{"compound": "LiAuO", "space_group": "Fddd", "system": "under 15 GPa pressure", "method": "PET-MAD-S 1.6 (machine-learned potential)", "cell volume per atom [A^3/atom]": 11.1}
{"compound": "PdNi3Si4", "space_group": "Amm2", "method": "MACE-MPA-0 (machine-learned potential)", "cell volume per atom [A^3/atom]": 12.2}
{"compound": "lead scandium tantalate", "space_group": "Amm2", "method": "SevenNet-l3i5+D3(BJ) (machine-learned potential)", "cell volume per atom [A^3/atom]": 13.9}
{"compound": "W2MoO9", "space_group": "Cmmm", "system": "+0.8% biaxial strain parallel to (001)", "method": "PET-OMAD-S (machine-learned potential)", "cell volume per atom [A^3/atom]": 15.2}
{"compound": "ordered In0.25Ga0.75Se0.5S0.5", "space_group": "P3m1", "system": "+3.6% biaxial strain parallel to (10-10)", "method": "PBE+D3(BJ)", "cell volume per atom [A^3/atom]": 25.6}
{"compound": "NaZnHBr2", "space_group": "Pmmm", "system": "at 10 GPa", "method": "PBE", "cell volume per atom [A^3/atom]": 17.1}
{"compound": "ordered Al0.25Ga0.75N", "space_group": "P3m1", "system": "-0.75% strain applied along the [11-20] axis", "method": "r2SCAN", "cell volume per atom [A^3/atom]": 11.1}
{"compound": "CrTi3ZrN5", "space_group": "I4mm", "system": "-1.6% biaxial strain parallel to (001)", "method": "PET-OMat-S (machine-learned potential)", "cell volume per atom [A^3/atom]": 9.9}
{"compound": "TaNbO5", "space_group": "Pm", "system": "+1% biaxial strain parallel to (001)", "method": "PBEsol", "cell volume per atom [A^3/atom]": 14.0}
{"compound": "Al3PAs2", "space_group": "Imm2", "method": "GFN1-xTB (tight binding)", "cell volume per atom [A^3/atom]": 21.5}
{"compound": "O1-nickel dioxide", "system": "-0.5% biaxial strain parallel to (0001)", "method": "PBE+D3(BJ)", "cell volume per atom [A^3/atom]": 10.0}
{"compound": "ordered Hf0.5Ti0.5O2", "space_group": "P21/m", "method": "PBE", "cell volume per atom [A^3/atom]": 11.8}
{"compound": "InGaO3", "space_group": "C2/m", "method": "SevenNet-l3i5 (machine-learned potential)", "cell volume per atom [A^3/atom]": 12.0, "lab value": "InGaO3 (P63/mmc): volume = 11.42 Å³/atom (diffraction)"}
{"compound": "Li2GeTeO6", "space_group": "R3", "system": "-1% biaxial strain parallel to (11-20)", "method": "PBE", "cell volume per atom [A^3/atom]": 9.6}
{"compound": "AuCuSn2", "space_group": "P-3m1", "system": "-1.5% biaxial strain in the (10-10) plane", "method": "PBEsol", "cell volume per atom [A^3/atom]": 20.1}
{"compound": "ordered W0.5Mo0.5Se1.75Te0.25", "space_group": "P3m1", "system": "+2% biaxial strain parallel to (0001)", "method": "SevenNet-0+D3(BJ) (machine-learned potential)", "cell volume per atom [A^3/atom]": 21.2}
{"compound": "In5PNSb3", "space_group": "R3m", "method": "PET-MAD-S 1.6 (machine-learned potential)", "cell volume per atom [A^3/atom]": 28.8}
{"compound": "ordered W0.75Mo0.25O3", "space_group": "P4", "method": "PBE", "cell volume per atom [A^3/atom]": 13.8}
{"compound": "hexagonal sodium antimonide", "system": "under 4 GPa pressure", "method": "PET-OMAD-S (machine-learned potential)", "cell volume per atom [A^3/atom]": 24.9, "lab value": "Na3Sb (P63/mmc) at ambient pressure: volume = 29.48 Å³/atom (diffraction)"}
{"compound": "MgSnO2", "space_group": "P4mm", "method": "rev-vdW-DF2", "cell volume per atom [A^3/atom]": 16.4}
{"compound": "scandium tantalate", "space_group": "P-4m2", "method": "PBEsol", "cell volume per atom [A^3/atom]": 10.4}
{"compound": "Cd6SnSe7", "space_group": "I4/mmm", "method": "PET-OMat-S (machine-learned potential)", "cell volume per atom [A^3/atom]": 24.3}
{"compound": "AgIn2Sn", "space_group": "Cmmm", "method": "PBE", "cell volume per atom [A^3/atom]": 25.2}
{"compound": "CuGaSe2", "space_group": "Cm", "method": "PET-OMAD-S (machine-learned potential)", "cell volume per atom [A^3/atom]": 21.7, "lab value": "CuGaSe2 (I-42d): volume = 21.76 Å³/atom (293 K, diffraction)"}
{"compound": "TiTaNbCo9", "space_group": "P4mm", "system": "+1.6% biaxial strain parallel to (001)", "method": "PET-OMAD-S (machine-learned potential)", "cell volume per atom [A^3/atom]": 11.5}
{"compound": "Li3Ga", "space_group": "Fm-3m", "method": "PBE+D3", "cell volume per atom [A^3/atom]": 15.0}
{"compound": "ordered Sr0.5Ca0.5HfO3", "space_group": "I-42m", "system": "-2.4% biaxial strain parallel to (001)", "method": "PET-MAD-S 1.6 (machine-learned potential)", "cell volume per atom [A^3/atom]": 12.8}
{"compound": "PtPdTe2Se2", "space_group": "Pm", "system": "+1.2% strain applied along the [010] axis", "method": "PBEsol", "cell volume per atom [A^3/atom]": 21.7}
{"compound": "PdNi", "space_group": "Imma", "method": "PBEsol", "cell volume per atom [A^3/atom]": 12.7}
{"compound": "InGaAlSb3", "space_group": "P3m1", "method": "r2SCAN", "cell volume per atom [A^3/atom]": 30.9}
{"compound": "Ga5InAs6", "space_group": "P3m1", "method": "PET-MAD-S 1.6 (machine-learned potential)", "cell volume per atom [A^3/atom]": 23.8}
{"compound": "V2N", "space_group": "I41/amd", "method": "PBEsol", "cell volume per atom [A^3/atom]": 10.4}